At the vdW-DF2 level, tetragonal BiOI (P4/nmm) shows a unit cell dimension a of 4.137 Å and a lattice parameter c of 9.755 Å. Measurements on BiOI (P4/nmm) find a = 3.985, c = 9.129 Å (diffraction).
According to r2SCANh, iridarsenite (iridium diarsenide) has a unit cell dimension a of 6.066 Å, a b-axis length of 6.077 Å, a lattice parameter c of 6.166 Å and a β angle of 112.96 °. Experiment gives IrAs2 (P21/c) a = 6.055, b = 6.072, c = 6.159 Å (powder, on the paper's own axes).